Computed values

With optB86b-vdW, we obtain for MoPt₅ [P4/mmm] a density of states within about 0.2 eV of the Fermi level of 1.202 states/eV per atom.

With mBEEF, we obtain for IrAl₈ [I4/mmm] a density of states within about 0.2 eV of the Fermi level of 0.415 states/eV per atom.

Calculations on Nb₄Mn₃Fe [Pmmm] with GGA-PBEsol yield a density of states within about 0.2 eV of the Fermi level of 0.636 states/eV per atom, a spin polarisation near the Fermi level of 43.16 % and a largest spin moment on one atom of 0.826 μB.

Calculations on TiSnTaS6 [R3] (+1.6% biaxial strain in the (0001) plane) with TASK yield a density of states within about 0.2 eV of the Fermi level of 0.200 states/eV per atom.

Calculations on La₂CoSiGe [Cm] (uniaxially strained by -1.6% along [100]) with r²SCAN yield a density of states within about 0.2 eV of the Fermi level of 0.746 states/eV per atom.

With r²SCAN, we obtain for MnFe3Si4 [R3] (+0.8% biaxial strain in the (0001) plane) a density of states within about 0.2 eV of the Fermi level of 0.574 states/eV per atom, a spin polarisation near the Fermi level of -78.19 % and a largest spin moment on one atom of 1.987 μB.

With r²SCAN, we obtain for Cu3Ag3In2 [R-3m] (+3% biaxial strain in the (10-10) plane, other dimensions held) (remark: doubtful: the k-mesh, or the interpolation on it, may be too coarse) a density of states within about 0.2 eV of the Fermi level of 0.311 states/eV per atom.

Calculations on monoclinic NiCo₂Se₄ with optB88-vdW yield a density of states within about 0.2 eV of the Fermi level of 0.674 states/eV per atom.

Calculations on Ta₃W₂Mo₃ [Immm] with DFT-LDA yield a density of states within about 0.2 eV of the Fermi level of 0.463 states/eV per atom.

With DFT-LDA, we obtain for Fe₃Ge [Pm3̄m] a density of states within about 0.2 eV of the Fermi level of 0.907 states/eV per atom, a mean Fermi velocity of 2.243 10⁵ m/s, a spin polarisation near the Fermi level of -66.19 % and a largest spin moment on one atom of 2.098 μB. When it is measured, the ordered moment is 2.2 μB (for Fe, magnetization and Mossbauer spectroscopy).

Calculations on CoN [F4̄3m] ((110) in-plane biaxial strain of +1%) with HSE yield a density of states within about 0.2 eV of the Fermi level of 0.579 states/eV per atom and a mean Fermi velocity of 6.039 10⁵ m/s.

With DFT-LDA, we obtain for Mg₂NbO₃ [P3̄m1] (lattice fixed to that of Mg₂VO₃) a density of states within about 0.2 eV of the Fermi level of 0.157 states/eV per atom.

With GGA-PBEsol, we obtain for FeAuSb₄ [P2/m] (+3% (001) biaxial strain, out-of-plane dimension fixed) a density of states within about 0.2 eV of the Fermi level of 0.603 states/eV per atom, an energy relative to the unstrained cell of 25.39 meV/atom and a mean in-plane stress, positive in tension of 5.591 GPa.

Calculations on RhBi2 [C2/m] with TM yield a density of states within about 0.2 eV of the Fermi level of 0.564 states/eV per atom.

With r²SCAN, we obtain for YFe₂Ge₂ [I4/mmm] a density of states within about 0.2 eV of the Fermi level of 0.344 states/eV per atom, a spin polarisation near the Fermi level of -10.80 % and a largest spin moment on one atom of 2.793 μB.

Calculations on CsTaCl₃ [P6₃/mmc] with r²SCAN+rVV10 (remark: doubtful: the k-mesh, or the interpolation on it, may be too coarse) yield a density of states within about 0.2 eV of the Fermi level of 0.309 states/eV per atom.